{"compound": "half-Heusler YPdBi", "lab value": "band gap = 0.1 eV (4.6 K, scanning tunnelling spectroscopy)", "method": "HSE", "calculated direct band gap [eV]": 0.32, "calculated band gap with SOC [eV]": 0.12, "calculated min. direct gap (incl. SOC) [eV]": 0.18}
{"compound": "SrRu4As12 skutterudite", "method": "r²SCAN", "small-sphere absorption in water over the 400–700 nm range [μm²/μm³]": 4.8, "small-sphere absorption in water over the 700–1350 nm range [μm²/μm³]": 4.1}